Calculated properties

Within PBE, N2 O3 Zr3 (No. 63) ((001)-plane biaxial strain: +1.2%) is found to have a m_e* of 0.94 m₀.

An isolated sheet of Bi2 Se2 Te1 (under an in-plane biaxial strain of +1.6%) was studied in RPBE+D3, where its E(ε) − E(0) equals 3.428 meV/atom and its average in-plane stress σ_2D (+ tensile, − compressive) equals 1.180 N/m.

Within PBEsol, Hf2TiO6 (P-3m1) is found to have a m_e* of 1.82 m₀.

Sn₂PbSi (tin lead silicide) (No. 25) ((001)-plane biaxial strain: +1.5%) was studied in LDA (VWN) (remark: doubtful), where its average DOS within approximately ±0.2 eV of the Fermi level equals 0.154 states/eV per atom.

Within LDA, La₂FeAlO₆ (lanthanum iron aluminum oxide) (No. 123) (remark: doubtful: it includes the strain energy of another functional's geometry) is found to have a formation energy from the elements of -3.2 eV per atom.

HfTi₅N₆ (hafnium titanium nitride) (No. 12) (ε = +1.6% along [100], all other strain components zero) was studied in AM05, where its average DOS within approximately ±0.4 eV of the Fermi level equals 0.400 states/eV per atom.

Ge3 Ni4 Ru4 Si5 (No. 6) was studied in MACE-MPA-0 (machine-learned potential), where its mean atomic volume equals 14 Å³ per atom.

ReMoO₆ (rhenium molybdenum oxide) (No. 90) was studied in PBEsol, where its mean atomic volume equals 13 Å³ per atom.

When BaSrTi2O6 (alloy, Pm-3m) is measured, the smallest direct gap is 3.96 eV (film, optical transmittance). BaSrTi2O6 (P4/mmm) (at 3 GPa) was studied in LDA, where its calculated smallest direct gap equals 1.795 eV.

Experiment gives AlAs (F-43m) a shear modulus of 42.4 GPa and a Young's modulus of 116 GPa. WZ aluminum arsenide was studied in PBE, where its Voigt–Reuss–Hill shear modulus equals 38.57 GPa, its polycrystalline Young's modulus (Hill) equals 97.15 GPa, its elastic modulus C11 equals 124.0 GPa, its elastic modulus C12 equals 45.07 GPa and its elastic modulus C13 equals 31.52 GPa.

CaSrSn₂O₆ (calcium strontium tin oxide) (No. 123) (pressurized to 12 GPa) was studied in LDA, where its mean atomic volume equals 12 Å³ per atom.

Within HSE06@PBE, O5 Sb1 Ta1 (No. 107) (pressurized to 4 GPa) is found to have a calculated band gap of 4.0 eV.

Zn2CdSe3 (Cmc21) was studied in MACE-MPA-0 (machine-learned potential), where its formation energy from the elements equals -0.7 eV per atom.

An isolated sheet of HfS₂ (hafnium disulfide) was studied in HSEsol, where its electron affinity equals 5.0 eV.

L12 FePt3 (Pm-3m) was studied in LDA (remark: not the ground state), where its calculated band gap equals 0.0 eV.

Within r2SCAN0, Ba2ZrTiO6 (Fm-3m) is found to have a calculated smallest direct gap of 5.064 eV.

Within PBE, Cu₂PbO₂ (copper lead oxide) (No. 15) ((001)-plane biaxial strain: -0.75%) is found to have an E(ε) − E(0) of 0.612 meV/atom and a half-trace of the in-plane stress tensor (compression negative) of -0.456 GPa.

Sc₃GaO₆ (scandium gallium oxide) (No. 146) was studied in LDA, where its m_e* equals 1.67 m₀.

ordered ZrSe₁.₅Te₀.₅ (No. 164) was studied in r2SCAN+D3(BJ), where its formation energy from the elements equals -1.4 eV per atom.

Within r2SCAN, Al1 As2 In5 P4 (No. 156) ((0001)-plane biaxial strain: -1%) is found to have a relative change in the (0001) interplanar spacing of 0.501 %.

Within PBE, C1 Hf5 Mo1 N5 (No. 156) (pressurized to 8 GPa) is found to have an average DOS within approximately ±0.4 eV of the Fermi level of 0.357 states/eV per atom.

WMoN2 (Pmm2) (-1.2% uniaxial strain along [001]) was studied in MACE-MPA-0 (machine-learned potential), where its mean atomic volume equals 10 Å³ per atom.

Within PBEsol, C3 Cr4 N1 (No. 221) (lattice parameters set to Nb₄C₃N values) is found to have an average nearest-neighbor distance of 2.216 Å and a mean distance d_avg of the 6 nearest atoms from the Cr site of 2.216 Å.

Within PET-OMat-S (machine-learned potential), intermetallic Mn₂PtPd₂Ni₃ (No. 25) is found to have a Voigt–Reuss–Hill shear modulus of 75.14 GPa, a polycrystalline Young's modulus (Hill) of 193.9 GPa, a polycrystalline Poisson's ratio ν (Hill average) of 0.290, an aggregate compressional wave velocity V_P of 4.834 km s⁻¹, a transverse acoustic velocity v_T in polycrystalline form of 2.628 km s⁻¹ and a Debye temperature Θ_D from the average sound velocity of 369.0 K.

Within MACE-MPA-0+D3(BJ) (machine-learned potential), LaScTa₂O₈ (lanthanum scandium tantalum oxide) (No. 8) is found to have a lowest q = 0 optical phonon frequency ν_opt (minus sign if imaginary) of 66.04 cm-1.

Within PBEsol, intermetallic Re₂PtGa (No. 47) is found to have a formation energy from the elements of 0.1 eV per atom.

An isolated sheet of CoCl₂ (cobalt chloride) (under an in-plane biaxial strain of +3.6%) was studied in HSE06, where its maximum local spin moment equals 2.700 Bohr magnetons.

Within PBEsol, ordered PbS₀.₂₅Se₀.₇₅ (No. 123) is found to have a unit-cell parameter a of 4.279 Å, a c-axis length of 12.14 Å, a calculated density of 8.202 g cm⁻³, an average nearest-neighbor distance of 3.004 Å, a shortest Pb–neighbor distance in the first coordination shell of 2.973 Å and a longest Pb–X distance (X = first-shell neighbor) of 3.096 Å.

Within r2SCAN+rVV10, ordered PtSn₀.₅Si₀.₅ (No. 31) is found to have an average DOS within approximately ±0.2 eV of the Fermi level of 0.266 states/eV per atom.

Within HSE06+D3(BJ)-ATM+SOC, Be1 Cd1 S1 Se1 (No. 25) is found to have a calculated band gap of 2.5 eV.

Within PBE, stannite Cu₂ZnGeTe₄ is found to have a mean atomic volume of 28 Å³ per atom.

Measurements on ZnO (P63mc) find a volume of 11.80 Å³/atom (diffraction). Within RPBE+D4+SOC, ZnO (zinc oxide) (No. 216) is found to have a mean atomic volume of 12 Å³ per atom.